Calculated properties

## La2AlSi (lanthanum aluminum silicide) [Amm2]
BEEF-vdW results
electronic DOS in a window of about ±0.2 eV centered on the Fermi energy: 0.960 states/eV per atom
average Fermi velocity: 2.436 10⁵ m/s

## TiNb2B6 [R-3m]
r2SCAN results
electronic DOS in a window of about ±0.2 eV centered on the Fermi energy: 0.251 states/eV per atom

## CrB-type VB [Cmcm], -0.8% uniaxial strain along [010]
HISS results
electronic DOS in a window of about ±0.2 eV centered on the Fermi energy: 0.189 states/eV per atom
average Fermi velocity: 4.932 10⁵ m/s
strain energy E_s: 1.299 meV per atom
applied uniaxial stress (σ > 0 for tension): -6.071 GPa

## Y-Au-Ag compound Y3Au2Ag [P4/mmm]
MS-PBEl results
electronic DOS in a window of about ±0.2 eV centered on the Fermi energy: 0.552 states/eV per atom

## Mo2CSi [P63/mmc], on the lattice of Ti2CSi
r2SCAN results
electronic DOS in a window of about ±0.2 eV centered on the Fermi energy: 0.608 states/eV per atom

## MoAs [P4/nmm]
N12 results
electronic DOS in a window of about ±0.2 eV centered on the Fermi energy: 0.524 states/eV per atom
average Fermi velocity: 5.213 10⁵ m/s
isotropically averaged Drude plasma energy: 5.624 eV
ω_p (basal plane): 5.842 eV
ħω_p,c: 5.161 eV
direction-averaged ρλ: 9.501 10⁻¹⁶ Ω m²

## NbTi2C2N [P3m1], on the lattice of HfTi2C2N
HSE12+SOC results
electronic DOS in a window of about ±0.2 eV centered on the Fermi energy: 0.229 states/eV per atom

## CdCu6Si (cadmium copper silicide) [P-6m2]
PBEsol results
electronic DOS in a window of about ±0.2 eV centered on the Fermi energy: 0.312 states/eV per atom

## D019 Fe3Ga [P63/mmc], +0.8% uniaxial strain along [0001]
r²SCAN+SOC results
electronic DOS in a window of about ±0.2 eV centered on the Fermi energy: 0.535 states/eV per atom
maximum local spin moment: 2.502 μB
highest atom-resolved orbital moment m_L in absolute value: 0.044 μB
observed: unstrained Fe3Ga (Fm-3m): ordered moment 2.5 μB (for Fe)

## Zr-Co-Ni compound ZrCoNi4 [F-43m], at 2.5 GPa
r²SCAN+SOC results
electronic DOS in a window of about ±0.2 eV centered on the Fermi energy: 0.641 states/eV per atom
maximum local spin moment: 1.828 μB
highest atom-resolved orbital moment m_L in absolute value: 0.073 μB

## Ti-Ag-Zn-Ga compound TiAgZnGa [P4mm]
HSE06 results
electronic DOS in a window of about ±0.2 eV centered on the Fermi energy: 0.323 states/eV per atom
average Fermi velocity: 6.683 10⁵ m/s

## Mn-Ir compound MnIr2 [Cmmm], +1.2% uniaxial strain along [010]
r2SCAN results
electronic DOS in a window of about ±0.2 eV centered on the Fermi energy: 0.936 states/eV per atom
DOS spin polarization near E_F: 54.77 %
maximum local spin moment: 3.479 μB
strain energy E_s: 1.899 meV per atom

## Y3GaSe2 (yttrium gallium selenide) [Immm]
LDA results
electronic DOS in a window of about ±0.2 eV centered on the Fermi energy: 0.247 states/eV per atom

## SrIrRhO6 (strontium iridium rhodium oxide) [P312]
PBEsol+SOC results
remark: doubtful
electronic DOS in a window of about ±0.2 eV centered on the Fermi energy: 0.705 states/eV per atom
maximum local spin moment: 0.023 μB

## SrLaO4 [Cm]
WC results
remark: doubtful: the average over energy may be far from the value at the Fermi level itself, and can even change the other way
electronic DOS in a window of about ±0.2 eV centered on the Fermi energy: 1.145 states/eV per atom

## TaPd [P4/nmm], +3% biaxial strain in the (001) plane, other dimensions held
PBEsol results
electronic DOS in a window of about ±0.2 eV centered on the Fermi energy: 0.582 states/eV per atom
average Fermi velocity: 4.257 10⁵ m/s
strain energy E_s: 42.85 meV per atom
direction-averaged in-plane stress σ_ip (positive for tension): 13.15 GPa

## NiPtGe (nickel platinum germanide) [F-43m], on the lattice of PdPtGe
WC results
electronic DOS in a window of about ±0.2 eV centered on the Fermi energy: 0.654 states/eV per atom
average Fermi velocity: 4.638 10⁵ m/s
maximum local spin moment: 0.000 μB

## EuMg6In2 [P4/mmm]
PBEsol+U results
remark: doubtful
electronic DOS in a window of about ±0.2 eV centered on the Fermi energy: 0.413 states/eV per atom
DOS spin polarization near E_F: -0.78 %

## Mg-La-Cu-Au compound MgLaCuAu [R3m]
HSE06 results
electronic DOS in a window of about ±0.2 eV centered on the Fermi energy: 0.625 states/eV per atom
average Fermi velocity: 5.616 10⁵ m/s

## TaN (tantalum nitride) [Pm-3m]
r2SCAN results
electronic DOS in a window of about ±0.2 eV centered on the Fermi energy: 0.708 states/eV per atom

## Sr-Pt-Zn-Cd compound SrPt2ZnCd [I-4m2]
LDA results
electronic DOS in a window of about ±0.2 eV centered on the Fermi energy: 0.377 states/eV per atom

## TaSi2C3 [P3m1], +1% uniaxial strain along [0001]
AM05 results
electronic DOS in a window of about ±0.2 eV centered on the Fermi energy: 0.408 states/eV per atom
strain energy E_s: 1.503 meV per atom
applied uniaxial stress (σ > 0 for tension): 3.957 GPa

## CaRuAl2 [P4/mmm], on the lattice of CaRuGa2
HSE06 results
electronic DOS in a window of about ±0.2 eV centered on the Fermi energy: 0.290 states/eV per atom
average Fermi velocity: 6.423 10⁵ m/s

## eta-Hf3N2 [R-3m]
MS-PBEl results
electronic DOS in a window of about ±0.2 eV centered on the Fermi energy: 0.286 states/eV per atom

## LaY2NC2 [P-3m1], -2% biaxial strain in the (0001) plane
AM05 results
electronic DOS in a window of about ±0.2 eV centered on the Fermi energy: 1.083 states/eV per atom
strain energy E_s: 9.770 meV per atom
direction-averaged in-plane stress σ_ip (positive for tension): -4.959 GPa

## Nb-W-Pt compound NbWPt2 [Pmmm]
HSE06 results
electronic DOS in a window of about ±0.2 eV centered on the Fermi energy: 0.566 states/eV per atom
average Fermi velocity: 4.973 10⁵ m/s

## Sr-Pd-Au-Ag compound SrPdAuAg [I-4m2]
r2SCAN results
electronic DOS in a window of about ±0.2 eV centered on the Fermi energy: 0.256 states/eV per atom
average Fermi velocity: 8.614 10⁵ m/s
isotropically averaged Drude plasma energy: 4.961 eV
ω_p (basal plane): 5.038 eV
ħω_p,c: 4.804 eV
direction-averaged ρλ: 18.02 10⁻¹⁶ Ω m²

## Ca2HfSe4 [I4/mmm]
PBEsol results
electronic DOS in a window of about ±0.2 eV centered on the Fermi energy: 0.089 states/eV per atom

## Ga3AlN2Sb2 [Cmm2], on the lattice of Ga3AlN2As2
HSE06 results
electronic DOS in a window of about ±0.2 eV centered on the Fermi energy: 0.241 states/eV per atom

## V-W compound V2W [I4/mmm], on the lattice of Ta2W
HSE06 results
electronic DOS in a window of about ±0.2 eV centered on the Fermi energy: 1.206 states/eV per atom
average Fermi velocity: 3.710 10⁵ m/s

## Ta-Ni compound TaNi [P4/mmm]
r2SCAN results
electronic DOS in a window of about ±0.2 eV centered on the Fermi energy: 0.917 states/eV per atom
average Fermi velocity: 4.728 10⁵ m/s
isotropically averaged Drude plasma energy: 6.739 eV
ω_p (basal plane): 6.861 eV
ħω_p,c: 6.490 eV
direction-averaged ρλ: 5.724 10⁻¹⁶ Ω m²

## PdBr4 (palladium bromide) [I41md]
HSE03 results
electronic DOS in a window of about ±0.2 eV centered on the Fermi energy: 0.541 states/eV per atom